Computed values

- In<sub>2</sub>Ga<sub>3</sub>As<sub>3</sub>Sb<sub>2</sub> (space group Imm2, #44): HSE06 (remark: doubtful: it includes the strain energy of another functional's geometry) formation enthalpy -0.3 eV per atom
- RbNaS (space group P4/nmm, #129), (100) slab, d<sub>slab</sub> = 11.6 Å: r2SCAN E<sub>surf</sub> 0.4 J/m2
- SrAgZnSi2 (space group I-4m2), In substituting for Zn, 1 in 5: BLYP (remark: doubtful: it includes the strain energy of another functional's geometry) ΔE<sub>sub</sub> 0.5 eV
- chalcostibite copper antimony disulfide (space group Pnma, #62), Li<sub>Sb</sub> center, 1/8 substitution: PBEsol computed max. energy gap near E<sub>F</sub> 0.417 eV, computed E<sub>gap</sub> (HOMO-LUMO) 0.000 eV; vs expt.: undoped CuSbS2 (Pnma): band gap = 1.4 eV (powder, diffuse reflectance)
- Ba<sub>3</sub>As<sub>2</sub>O<sub>8</sub> (space group R-3m, #166), H<sub>O</sub> center (2-fold site), 1/16 substitution: r2SCAN lattice parameter a 5.800 angstrom, unit-cell parameter c 21.33 angstrom, average distance from the dopant site to its nearest neighbor 1.955 angstrom, volume change per atom 0.259 %
- alpha-silicon nitride, Zn<sub>Si</sub> center (site 1 of 2), 1/12 substitution: LDA (remark: doubtful: the moment doesn't fit the electron count, so bands are partly filled on this k-mesh) cell spin magnetic moment 1.544 Bohr magnetons, maximum atom-resolved spin moment 0.154 Bohr magnetons
- ordered GaP<sub>0.4</sub>Sb<sub>0.6</sub> (space group Imm2, #44), (100) slab, d<sub>slab</sub> = 8.3 Å: HSEsol (remark: doubtful: it includes the strain energy of another functional's geometry) E<sub>surf</sub> 0.6 J/m2
- InGaSTe (space group P-6m2, #187), I<sub>Te</sub> center, 1/8 substitution: r2SCAN+D3(BJ) (remark: doubtful) ΔE<sub>sub</sub> 0.3 eV
- Pd<sub>5</sub>Zn<sub>2</sub>Si (space group Pbam, #55): PET-OMAD-S (machine-learned potential) formation enthalpy -0.6 eV per atom
- AuInCr<sub>4</sub>S<sub>8</sub> (space group F-43m, #216), neutral V<sub>Cr</sub> center, vs. pure elements, 28 atoms/cell: r2SCAN ΔE<sub>f</sub> 4.6 eV
- Rb2N3I (space group P4/mbm), (100) surface, 6.2 Å film: r2SCAN VBM depth below vacuum 5.6 eV
- BaCuSF, (100) film, about 8 Å thick: N12-SX computed smallest valence-to-conduction band gap at the same k-point 2.684 eV